Calculated properties

Calculations on CsCl-type AlRh with DFT-PBE yield a volume of 13.5 Å³ per atom. With PBE+D3(BJ), we obtain for Hf4Se5Te3 (Cm) (Cm order with 54% unlike pairs) a volume of 26.0 Å³ per atom. With WC, we obtain for AlGa7Ag4 (Amm2) a volume of 19.2 Å³ per atom. With DFT-PBEsol, we obtain for GaAgK2Cl6 (Fm-3m) (under biaxial strain of -0.5% in the (111) plane) a volume of 24.8 Å³ per atom. With DFT-PBEsol, we obtain for W4GeSi7 (Amm2) (pressure: 8 GPa) a volume of 13.1 Å³ per atom. Calculations on InAlN2 (P4/mmm) with PET-OMAD-S (machine-learned potential) yield a volume of 10.7 Å³ per atom. Calculations on ZnSiN2 (P21/c) (-0.5% biaxial strain in the (001) plane) with SevenNet-l3i5 (machine-learned potential) yield a volume of 11.1 Å³ per atom. Calculations on ZrI4 (P2/c) (uniaxial strain ∥ [100]: +1.2%) with PBE+D3(BJ) yield a volume of 40.0 Å³ per atom. With DFT-PBE, we obtain for Sn2GeSiO8 (Pmmm) (uniaxial strain ∥ [100]: +0.8%) a volume of 10.9 Å³ per atom. Calculations on CoRu (Pm) (under biaxial strain of +0.75% in the (001) plane) with DFT-PBEsol yield a volume of 12.0 Å³ per atom. Calculations on FeMnCaP2 (I-4m2) (under biaxial strain of +1% in the (001) plane) with DFT-PBEsol yield a volume of 14.3 Å³ per atom. With rev-vdW-DF2, we obtain for Si7C4Ge3 (R3m) a volume of 14.4 Å³ per atom. Calculations on MoTi3N2 (Imm2) (under biaxial strain of -3% in the (100) plane) with MACE-MPA-0 (machine-learned potential) yield a volume of 12.1 Å³ per atom. With MACE-MPA-0 (machine-learned potential), we obtain for SbGaN2 (P3m1) a volume of 17.3 Å³ per atom. With r²SCAN+D3(BJ), we obtain for Sn3CdO4 (Pmm2) (pressure: 6 GPa) a volume of 15.2 Å³ per atom. Experimentally, unstrained AlCu (C2/m) has a volume of 14.03 Å³/atom (diffraction). With MACE-MPA-0 (machine-learned potential), we obtain for eta2-AlCu (C2/m) (+1.5% uniaxial strain along [001]) a volume of 14.1 Å³ per atom. Calculations on Cu3Co5 (P-6m2) with DFT-PBE yield a volume of 11.3 Å³ per atom. Calculations on Ga4PAsSb2 (Cm) (under biaxial strain of +1.6% in the (001) plane) with SevenNet-0 (machine-learned potential) yield a volume of 26.1 Å³ per atom. With Stillinger-Weber (force field), we obtain for Cd2ZnTe3 (I-4m2) (at 4 GPa) a volume of 29.7 Å³ per atom. With DFT-PBE, we obtain for BiTlCs2Br6 (Fm-3m) (under biaxial strain of -1.6% in the (001) plane) a volume of 43.0 Å³ per atom. Calculations on HfPbLi2Se4 (Pmm2) (pressure: 2 GPa) with DFT-PBEsol yield a volume of 21.7 Å³ per atom. Measurements on unstrained HgBr (I4/mmm) find a volume of 30.00 Å³/atom (diffraction). Calculations on HgBr (I4/mmm) (+1.6% uniaxial strain along [100]) with r²SCAN+D3(BJ) yield a volume of 30.4 Å³ per atom. Calculations on Ti3HfO8 (C222) (uniaxial strain ∥ [010]: +1.2%) with DFT (LDA) yield a volume of 11.7 Å³ per atom. Calculations on AlGaY2N4 (P3m1) with DFT-r2SCAN yield a volume of 14.5 Å³ per atom. Calculations on Zn3MgO4 (Pmm2) (under biaxial strain of +1.5% in the (001) plane) with MACE-MPA-0+D3(BJ) (machine-learned potential) yield a volume of 12.1 Å³ per atom. With DFT-r2SCAN, we obtain for Ho3YN4 (Pm-3m) a volume of 14.4 Å³ per atom. Calculations on YTaP2Cl2 (R-3m) (at 6 GPa) with DFT-PBE yield a volume of 19.1 Å³ per atom. With DFT (LDA), we obtain for Ga2SeS (P-3m1) a volume of 22.2 Å³ per atom. With GFN1-xTB (tight binding), we obtain for Ga3P2As (P3m1) (-1.6% biaxial strain in the (0001) plane) a volume of 22.4 Å³ per atom. With DFT-PBEsol, we obtain for Zn2Na2CSe (P4mm) (uniaxial strain ∥ [110]: +3%) a volume of 17.8 Å³ per atom. When BiNaO2 (C2/c) is measured, the volume is 15.60 Å³/atom (diffraction). Calculations on BiNaO2 (R-3m) with DFT-r2SCAN yield a volume of 15.0 Å³ per atom. Calculations on ZnHgS2 (P3m1) (uniaxial strain ∥ [11-20]: -3%) with Stillinger-Weber (force field) yield a volume of 22.1 Å³ per atom.